MgZnO2 [Pmmn] by MACE-MPA-0 (machine-learned potential) → volume 9.9 Å³ per atom
In3GaBi4 [P-43m] by PET-OMat-S (machine-learned potential) → volume 38.8 Å³ per atom
ringwoodite (Mg2SiO4) by PET-OMat-S (machine-learned potential) → volume 9.7 Å³ per atom; vs experiment: volume = 9.36 Å³/atom (diffraction)
hcp Cu [P63/mmc] by EAM (force field) → volume 11.9 Å³ per atom; vs experiment: Cu (Fm-3m): volume = 11.60 Å³/atom (diffraction)